Computed values

* TaNb3Au [Cm, No. 8]: MACE-MPA-0 (machine-learned potential) shear modulus (VRH average) 51.87 GPa, isotropic Young's modulus in the Voigt–Reuss–Hill (VRH) scheme 140.8 GPa, highest zone-center phonon frequency of the computed cell 166.6 cm^-1, enthalpy of mixing ΔH_mix from the I4/m end members Ta4Au and Nb4Au 1.623 meV atom⁻¹, Poisson's ratio (Voigt–Reuss–Hill average) 0.357, longitudinal sound velocity vl (polycrystalline) 4.396 km/s
* Ca3CdF8 [Pm-3m, No. 221]: PET-OMAD-S (machine-learned potential) shear modulus (VRH average) 37.93 GPa, isotropic Young's modulus in the Voigt–Reuss–Hill (VRH) scheme 100.1 GPa, highest zone-center phonon frequency of the computed cell 390.4 cm^-1, enthalpy of mixing ΔH_mix from the Fm-3m end members CaF2 and CdF2 0.975 meV atom⁻¹, Poisson's ratio (Voigt–Reuss–Hill average) 0.320, longitudinal sound velocity vl (polycrystalline) 5.963 km/s
* Na2BaPtO4 [I-4m2, No. 119]: HSE06 shear modulus (VRH average) 32.28 GPa, isotropic Young's modulus in the Voigt–Reuss–Hill (VRH) scheme 83.34 GPa, elastic tensor component C11 151.5 GPa, elastic tensor component C12 68.36 GPa, elastic tensor component C13 28.51 GPa, elastic tensor component C33 84.99 GPa
* CdHg4Zn3Te8 [R3m, No. 160]: Stillinger-Weber (force field) shear modulus (VRH average) 17.28 GPa, isotropic Young's modulus in the Voigt–Reuss–Hill (VRH) scheme 46.19 GPa, elastic tensor component C11 76.24 GPa, elastic tensor component C12 36.75 GPa, elastic tensor component C13 32.01 GPa, elastic tensor component C33 69.91 GPa
* Sc2TiRh3 [Cmmm]: MACE-MPA-0 (machine-learned potential) shear modulus (VRH average) 47.89 GPa, isotropic Young's modulus in the Voigt–Reuss–Hill (VRH) scheme 129.4 GPa, Poisson's ratio (Voigt–Reuss–Hill average) 0.351, longitudinal sound velocity vl (polycrystalline) 5.226 km/s, speed of sound (shear waves, polycrystal) 2.505 km/s, elastic-constant Debye temperature TD 331.5 K
* Mn3HgS2Te2 [P3m1, No. 156]: PET-OMat-S (machine-learned potential) (remark: not the ground state) shear modulus (VRH average) 11.89 GPa, isotropic Young's modulus in the Voigt–Reuss–Hill (VRH) scheme 32.48 GPa, elastic tensor component C11 55.06 GPa, elastic tensor component C12 30.30 GPa, elastic tensor component C13 31.98 GPa, elastic tensor component C33 65.61 GPa
* ScNbAl4 [F-43m, No. 216]: PBEsol shear modulus (VRH average) 97.76 GPa, isotropic Young's modulus in the Voigt–Reuss–Hill (VRH) scheme 230.3 GPa, elastic tensor component C11 257.1 GPa, elastic tensor component C12 50.34 GPa, elastic tensor component C44 94.20 GPa, Poisson's ratio (Voigt–Reuss–Hill average) 0.178
* tetragonal BaMoO4: PET-OMAD-S (machine-learned potential) shear modulus (VRH average) 24.10 GPa, isotropic Young's modulus in the Voigt–Reuss–Hill (VRH) scheme 63.74 GPa, elastic tensor component C11 92.12 GPa, elastic tensor component C12 53.72 GPa, elastic tensor component C13 42.67 GPa, elastic tensor component C33 80.32 GPa
* Ta2CrMn2Fe [C2/m]: MACE-MPA-0 (machine-learned potential) shear modulus (VRH average) 62.05 GPa, isotropic Young's modulus in the Voigt–Reuss–Hill (VRH) scheme 170.4 GPa, Poisson's ratio (Voigt–Reuss–Hill average) 0.373, longitudinal sound velocity vl (polycrystalline) 5.041 km/s, speed of sound (shear waves, polycrystal) 2.267 km/s, elastic-constant Debye temperature TD 321.4 K
* chalcopyrite MgSiN2 [I-42d, No. 122]: r2SCAN shear modulus (VRH average) 107.9 GPa, isotropic Young's modulus in the Voigt–Reuss–Hill (VRH) scheme 272.3 GPa, elastic tensor component C11 329.8 GPa, elastic tensor component C12 100.4 GPa, elastic tensor component C13 163.2 GPa [experiment: MgSiN2 (Pna21): shear modulus 113 GPa (powder), Young's modulus 281 GPa (ceramic)]
* Cs2S2O5 [P1, No. 1]: PBEsol shear modulus (VRH average) 5.26 GPa, isotropic Young's modulus in the Voigt–Reuss–Hill (VRH) scheme 14.06 GPa, highest zone-center phonon frequency of the computed cell 1092 cm^-1, Poisson's ratio (Voigt–Reuss–Hill average) 0.336, longitudinal sound velocity vl (polycrystalline) 2.548 km/s, speed of sound (shear waves, polycrystal) 1.266 km/s
* BaTiN2 [P4/nmm, No. 129]: PBEsol shear modulus (VRH average) 49.41 GPa, isotropic Young's modulus in the Voigt–Reuss–Hill (VRH) scheme 129.6 GPa, Poisson's ratio (Voigt–Reuss–Hill average) 0.311, longitudinal sound velocity vl (polycrystalline) 5.638 km/s, speed of sound (shear waves, polycrystal) 2.953 km/s
* TiRh4Zn2Ga [P4/mmm, No. 123]: PET-OMat-S (machine-learned potential) shear modulus (VRH average) 82.37 GPa, isotropic Young's modulus in the Voigt–Reuss–Hill (VRH) scheme 215.0 GPa, elastic tensor component C11 297.8 GPa, elastic tensor component C12 112.7 GPa, elastic tensor component C13 139.8 GPa, elastic tensor component C33 276.5 GPa
* La2Cu2GeSi [P4mm, No. 99]: PET-MAD-S 1.6 (machine-learned potential) shear modulus (VRH average) 34.33 GPa, isotropic Young's modulus in the Voigt–Reuss–Hill (VRH) scheme 85.62 GPa, elastic tensor component C11 106.2 GPa, elastic tensor component C12 28.00 GPa, elastic tensor component C13 37.61 GPa, elastic tensor component C33 89.38 GPa
* Al8NP7 [P-4m2]: GFN1-xTB (tight binding) shear modulus (VRH average) 37.32 GPa, isotropic Young's modulus in the Voigt–Reuss–Hill (VRH) scheme 95.28 GPa, elastic tensor component C11 128.3 GPa, elastic tensor component C12 32.90 GPa, elastic tensor component C13 54.12 GPa, elastic tensor component C33 101.1 GPa
* InGeTe3 [R-3, No. 148]: LDA shear modulus (VRH average) 15.60 GPa, isotropic Young's modulus in the Voigt–Reuss–Hill (VRH) scheme 39.78 GPa, elastic tensor component C11 77.99 GPa, elastic tensor component C12 26.64 GPa, elastic tensor component C13 13.71 GPa, elastic tensor component C33 31.66 GPa
* NaTlSe2 [P-6m2, No. 187]: WC shear modulus (VRH average) 11.44 GPa, isotropic Young's modulus in the Voigt–Reuss–Hill (VRH) scheme 30.49 GPa, elastic tensor component C11 35.61 GPa, elastic tensor component C12 20.58 GPa, elastic tensor component C13 27.17 GPa, elastic tensor component C33 71.41 GPa
* V6WSi [Pm-3]: PET-OMat-S (machine-learned potential) shear modulus (VRH average) 75.28 GPa, isotropic Young's modulus in the Voigt–Reuss–Hill (VRH) scheme 201.0 GPa, elastic tensor component C11 322.0 GPa, elastic tensor component C12 143.2 GPa, elastic tensor component C44 67.12 GPa, Poisson's ratio (Voigt–Reuss–Hill average) 0.335
* MnFe2Ni [R-3m, No. 166]: MEAM (force field) shear modulus (VRH average) 51.48 GPa, isotropic Young's modulus in the Voigt–Reuss–Hill (VRH) scheme 140.0 GPa, elastic tensor component C11 262.5 GPa, elastic tensor component C12 129.2 GPa, elastic tensor component C13 111.1 GPa, elastic tensor component C33 266.0 GPa
* Li4Zn4AsP3 [Cm]: MACE-MPA-0+D3(BJ) (machine-learned potential) shear modulus (VRH average) 35.63 GPa, isotropic Young's modulus in the Voigt–Reuss–Hill (VRH) scheme 92.61 GPa, highest zone-center phonon frequency of the computed cell 361.9 cm^-1, enthalpy of mixing ΔH_mix from the P63mc end members LiZnAs and LiZnP 2.320 meV atom⁻¹, Poisson's ratio (Voigt–Reuss–Hill average) 0.300, longitudinal sound velocity vl (polycrystalline) 5.441 km/s
* Cu2CdGeS2Se2 [C2, No. 5]: PET-OMAD-S (machine-learned potential) shear modulus (VRH average) 24.67 GPa, isotropic Young's modulus in the Voigt–Reuss–Hill (VRH) scheme 66.19 GPa, Poisson's ratio (Voigt–Reuss–Hill average) 0.342, longitudinal sound velocity vl (polycrystalline) 4.394 km/s, speed of sound (shear waves, polycrystal) 2.156 km/s, elastic-constant Debye temperature TD 261.7 K
* ZrAg5 [Cmmm, No. 65]: EAM (force field) shear modulus (VRH average) 24.36 GPa, isotropic Young's modulus in the Voigt–Reuss–Hill (VRH) scheme 67.49 GPa, Poisson's ratio (Voigt–Reuss–Hill average) 0.385, longitudinal sound velocity vl (polycrystalline) 3.659 km/s, speed of sound (shear waves, polycrystal) 1.581 km/s, elastic-constant Debye temperature TD 203.3 K
* MgSO4 [Cmcm, No. 63]: PBEsol shear modulus (VRH average) 50.61 GPa, isotropic Young's modulus in the Voigt–Reuss–Hill (VRH) scheme 122.7 GPa, Poisson's ratio (Voigt–Reuss–Hill average) 0.213, longitudinal sound velocity vl (polycrystalline) 6.812 km/s, speed of sound (shear waves, polycrystal) 4.115 km/s
* SrMgAu2Ge2 [P-3m1, No. 164]: PET-OMAD-S (machine-learned potential) shear modulus (VRH average) 30.84 GPa, isotropic Young's modulus in the Voigt–Reuss–Hill (VRH) scheme 80.81 GPa, elastic tensor component C11 150.3 GPa, elastic tensor component C12 67.42 GPa, elastic tensor component C13 40.07 GPa, elastic tensor component C33 82.81 GPa
* ScInSSe [R3m, No. 160]: MACE-MPA-0 (machine-learned potential) shear modulus (VRH average) 17.59 GPa, isotropic Young's modulus in the Voigt–Reuss–Hill (VRH) scheme 43.91 GPa, elastic tensor component C11 74.45 GPa, elastic tensor component C12 22.05 GPa, elastic tensor component C13 13.18 GPa, elastic tensor component C33 35.64 GPa
* GaB2N2P [I-4m2, No. 119]: PET-OMat-S (machine-learned potential) shear modulus (VRH average) 151.5 GPa, isotropic Young's modulus in the Voigt–Reuss–Hill (VRH) scheme 360.0 GPa, elastic tensor component C11 404.0 GPa, elastic tensor component C12 36.45 GPa, elastic tensor component C13 116.0 GPa, elastic tensor component C33 390.2 GPa
* In3AlAs3Sb [Pmm2, No. 25]: PBEsol shear modulus (VRH average) 27.00 GPa, isotropic Young's modulus in the Voigt–Reuss–Hill (VRH) scheme 69.58 GPa, Poisson's ratio (Voigt–Reuss–Hill average) 0.288, empirically estimated Vickers hardness 4.077 GPa, longitudinal sound velocity vl (polycrystalline) 4.140 km/s, speed of sound (shear waves, polycrystal) 2.258 km/s
* Pd5Mg [Cmmm, No. 65]: PET-OMat-S (machine-learned potential) shear modulus (VRH average) 42.62 GPa, isotropic Young's modulus in the Voigt–Reuss–Hill (VRH) scheme 115.9 GPa, Poisson's ratio (Voigt–Reuss–Hill average) 0.360, longitudinal sound velocity vl (polycrystalline) 4.425 km/s, speed of sound (shear waves, polycrystal) 2.071 km/s, elastic-constant Debye temperature TD 278.4 K
* Pt2In2B [Immm, No. 71]: PET-MAD-S 1.6 (machine-learned potential) shear modulus (VRH average) 46.13 GPa, isotropic Young's modulus in the Voigt–Reuss–Hill (VRH) scheme 125.3 GPa, Poisson's ratio (Voigt–Reuss–Hill average) 0.359, longitudinal sound velocity vl (polycrystalline) 4.064 km/s, speed of sound (shear waves, polycrystal) 1.908 km/s, elastic-constant Debye temperature TD 251.0 K
* Ca2La2Ag2SeS5 [Cm, No. 8]: SevenNet-0 (machine-learned potential) shear modulus (VRH average) 17.53 GPa, isotropic Young's modulus in the Voigt–Reuss–Hill (VRH) scheme 46.76 GPa, Poisson's ratio (Voigt–Reuss–Hill average) 0.334, longitudinal sound velocity vl (polycrystalline) 3.923 km/s, speed of sound (shear waves, polycrystal) 1.959 km/s, elastic-constant Debye temperature TD 224.9 K
* LaTlS2 [R3m, No. 160]: PET-OMAD-S (machine-learned potential) shear modulus (VRH average) 13.28 GPa, isotropic Young's modulus in the Voigt–Reuss–Hill (VRH) scheme 36.32 GPa, elastic tensor component C11 62.75 GPa, elastic tensor component C12 40.51 GPa, elastic tensor component C13 34.40 GPa, elastic tensor component C33 65.36 GPa
* B2 CsI, P = 1 GPa: r2SCAN shear modulus (VRH average) 9.84 GPa, isotropic Young's modulus in the Voigt–Reuss–Hill (VRH) scheme 24.80 GPa, elastic tensor component C11 29.87 GPa, elastic tensor component C12 10.84 GPa, elastic tensor component C44 10.07 GPa [experiment: CsI (CsCl type, Pm-3m) at ambient pressure: C11 24.46 GPa (single crystal, 298 K), C12 6.61 GPa (single crystal, 298 K, adiabatic), C44 6.29 GPa (single crystal, 298 K, adiabatic); CsI (Pm-3m) at ambient pressure: shear modulus 7.2 GPa; CsI (cubic, Pm-3m) at ambient pressure: Young's modulus 18 GPa (293 K, polycrystal average from single-crystal data)]